DFT results

compound & space group & system & functional & work function φ [eV] & measured \\
\hline
HfTe$_4$ & P4/mcc, tetragonal & (210) surface plane & r2SCAN+rVV10 & 4.62 & - \\
Na$_2$Sb$_3$Te$_6$ & C2/m, monoclinic & (001) surface plane & r2SCAN+rVV10 & 3.02 & - \\
MoSn$_2$ & P6$_2$22, hexagonal & (20$\bar{2}$3) surface plane & r2SCAN & 4.30 & - \\
Ba$_2$NpNbO$_6$ & C2/m, monoclinic & (010) surface plane & r2SCAN & 3.10 & - \\
ThCr2Si2-type ScCo$_2$Si$_2$ & - & (001) surface plane, another cut, no spin & r2SCAN & 3.26 & - \\
A15 V3Si & Pm-3n & (111) surface & r2SCAN & 3.94 & V3Si (A15 (beta-tungsten structure), Pm-3n): work function = 4.4 eV ((001) face, previous measurement quoted) \\
HfTa$_2$B$_4$ & Immm, orthorhombic & (015) surface plane & r2SCAN & 4.53 & - \\
ScNiC$_2$ & P4/nmm, tetragonal & (112) surface plane, no spin & r2SCAN & 3.48 & - \\
Ag3Sb & Pmmn & (001) surface & r2SCAN & 4.50 & - \\
Sc$_9$In$_3$N$_2$ & P$\bar{3}$m1, trigonal & (10$\bar{1}$0) surface plane & r2SCAN+rVV10 & 3.63 & - \\
HfTi$_2$ & P6/mmm, hexagonal & (30$\bar{3}$1) surface plane & r2SCAN & 3.27 & - \\
Y$_6$Co$_2$Hg & Immm, orthorhombic & (101) surface plane & r2SCAN & 3.50 & - \\
TiPt2Cu & I4/mmm & (112) surface & r2SCAN+rVV10 & 4.91 & - \\
Sr$_3$Au$_4$Al$_4$ & Immm, orthorhombic & (510) surface plane & r2SCAN & 3.23 & - \\
Zr$_3$N$_2$ & R$\bar{3}$c, rhombohedral & (11$\bar{2}$6) surface plane & PBEsol & 3.04 & - \\
NaCl-type InAs & - & (311) surface plane & r2SCAN+rVV10 & 4.77 & InAs (F-43m): work function = 5.07 eV \\
LaGe2 & Cmcm & (021) surface & r2SCAN & 3.52 & - \\
PdHfTe$_2$ & Pmna, orthorhombic & (010) surface plane & r2SCAN+rVV10 & 5.03 & - \\
Y$_3$PtO & Cmcm, orthorhombic & (001) surface plane & r2SCAN+rVV10 & 2.94 & - \\
6H-SrIrO3 & C2/c & (010) surface & r2SCAN & 3.87 & SrIrO3 (orthorhombic perovskite, Pnma): work function = 5.3 eV (film, XPS secondary electron cut-off) \\
KCu9Si4 & I4/mcm & (110) surface & r2SCAN & 3.28 & - \\
ScHfSi$_2$ & Amm2, orthorhombic & (110) surface plane & r2SCAN & 4.10 & - \\
Tb3Co2Ge4 & C2/m & (100) surface & r2SCAN & 2.94 & - \\
Ba$_2$PtSb$_2$ & C2/m, monoclinic & (001) surface plane & PBEsol & 2.98 & - \\